Calculated properties

According to SevenNet-l3i5 (machine-learned potential), BiGaSr6O2 (P4/mmm, #123) has an elastic constant C44 of 16.99 GPa, a highest zone-centre vibration of the computed cell of 254.1 cm⁻¹, a Poisson's ratio (Hill average) of 0.243, a longitudinal speed of sound in a polycrystal of 3.244 km/s, a transverse speed of sound in a polycrystal of 1.891 km/s and an elastic Debye temperature of 205.7 K.
At the PET-OMAD-S (machine-learned potential) level, Be3Mg (P-6m2) shows an elastic constant C44 of 81.71 GPa.
At the MACE-MPA-0+D3(BJ) (machine-learned potential) level, CdHfCl6 (R3) shows an elastic constant C44 of 5.22 GPa and a Poisson's ratio (Hill average) of 0.264.
According to PET-MAD-S 1.6 (machine-learned potential), Al8AsP3Bi4 (R3m, #160) has an elastic constant C44 of 27.80 GPa, a highest zone-centre vibration of the computed cell of 401.1 cm⁻¹ and an energy of mixing from Al2AsBi and Al2PBi in the R3m structure of 1.254 meV/atom.
According to PET-MAD-S 1.6 (machine-learned potential), YSc2N3 (P-3m1) has an elastic constant C44 of 146.3 GPa.
According to PET-OMat-S (machine-learned potential), ZnPdZr2 (P4/mmm, #123) has an elastic constant C44 of 41.92 GPa, a Poisson's ratio (Hill average) of 0.395, a longitudinal speed of sound in a polycrystal of 4.357 km/s, a transverse speed of sound in a polycrystal of 1.818 km/s and an elastic Debye temperature of 230.7 K.
At the MACE-MPA-0 (machine-learned potential) level, In2GaAlO6 (P-6m2) shows an elastic constant C44 of 99.54 GPa.
According to rigid-ion Morse (force field), CoSnO3 (R32) has an elastic constant C44 of 74.53 GPa.
At the PBE+D4 level, In2TeSe (R3m, #160) shows an elastic constant C44 of 11.80 GPa and a Poisson's ratio (Hill average) of 0.264.
At the PET-OMAD-S (machine-learned potential) level, Al4CuRh (I422, #97) shows an elastic constant C44 of 23.58 GPa.
At the PET-OMat-S (machine-learned potential) level, MoCr2W3N6 (R3, #146) shows an elastic constant C44 of 272.1 GPa, a highest zone-centre vibration of the computed cell of 652.2 cm⁻¹, a Poisson's ratio (Hill average) of 0.239, a longitudinal speed of sound in a polycrystal of 7.294 km/s, a transverse speed of sound in a polycrystal of 4.270 km/s and an elastic Debye temperature of 664.6 K.
According to MACE-MPA-0 (machine-learned potential), Y3FeCu (P63/m) has an elastic constant C44 of 20.84 GPa, a highest zone-centre vibration of the computed cell of 329.4 cm⁻¹, an energy of mixing from Y3Cu2 and Y3Fe2 in the P63/m structure of 23.55 meV/atom, a Poisson's ratio (Hill average) of 0.335, a longitudinal speed of sound in a polycrystal of 3.675 km/s and a transverse speed of sound in a polycrystal of 1.833 km/s.
At the MACE-MPA-0 (machine-learned potential) level, Co3Ag (I4/mmm) shows an elastic constant C44 of 78.29 GPa and a Poisson's ratio (Hill average) of 0.349.
According to PET-OMat-S (machine-learned potential), Y3Si2I (P-3m1, #164) has an elastic constant C44 of 29.84 GPa.
According to DFT-PBE, HgZnTe2 (P-4m2) has an elastic constant C44 of 30.47 GPa, a Poisson's ratio (Hill average) of 0.319, a longitudinal speed of sound in a polycrystal of 3.423 km/s, a transverse speed of sound in a polycrystal of 1.766 km/s and an elastic Debye temperature of 185.0 K.
At the PET-OMAD-S (machine-learned potential) level, Hf2N2S (P63/mmc) shows an elastic constant C44 of 77.20 GPa, a Poisson's ratio (Hill average) of 0.310, a longitudinal speed of sound in a polycrystal of 5.263 km/s, a transverse speed of sound in a polycrystal of 2.760 km/s and an elastic Debye temperature of 382.3 K.
According to MACE-MPA-0 (machine-learned potential), Sn2CuAuNi4 (R-3m, #166) has an elastic constant C44 of 27.67 GPa and a Poisson's ratio (Hill average) of 0.418.
At the PBE+D3(BJ) level, brucite H2MgO2 shows an elastic constant C44 of 28.67 GPa and a Poisson's ratio (Hill average) of 0.198. When it is measured, the C44 is 21.7 GPa (brucite, trigonal, single crystal, 300 K, Brillouin scattering).
According to GFN1-xTB (tight binding), Sn2Ge3Si3 (P3m1) has an elastic constant C44 of 23.24 GPa, a Poisson's ratio (Hill average) of 0.319 and a Vickers hardness (empirical estimate) of 4.278 GPa.
At the PET-OMat-S (machine-learned potential) level, Ga3PAsSb (P3m1, #156) shows an elastic constant C44 of 31.38 GPa, a Poisson's ratio (Hill average) of 0.242, a Vickers hardness (empirical estimate) of 5.160 GPa, a longitudinal speed of sound in a polycrystal of 4.542 km/s, a transverse speed of sound in a polycrystal of 2.648 km/s and an elastic Debye temperature of 299.9 K.
According to GFN1-xTB (tight binding), wurtzite aluminum monophosphide (P63mc, #186) has an elastic constant C44 of 30.09 GPa.
At the DFT-PBEsol level, ZnMg3Ge2O8 (P-3m1, #164) shows an elastic constant C44 of 54.37 GPa, a highest zone-centre vibration of the computed cell of 777.4 cm⁻¹, a Poisson's ratio (Hill average) of 0.326, a longitudinal speed of sound in a polycrystal of 6.456 km/s, a transverse speed of sound in a polycrystal of 3.283 km/s and an elastic Debye temperature of 492.4 K.
At the PET-OMat-S (machine-learned potential) level, WZrC2 (P-6m2, #187) shows an elastic constant C44 of 112.4 GPa.
According to SevenNet-l3i5 (machine-learned potential), Ga2InScO6 (R3, #146) has an elastic constant C44 of 58.56 GPa, a highest zone-centre vibration of the computed cell of 607.6 cm⁻¹, an energy of mixing from ScIn3O6 and ScGa3O6 in the R3 structure of 9.996 meV/atom, a Poisson's ratio (Hill average) of 0.319, a longitudinal speed of sound in a polycrystal of 6.526 km/s and a transverse speed of sound in a polycrystal of 3.364 km/s.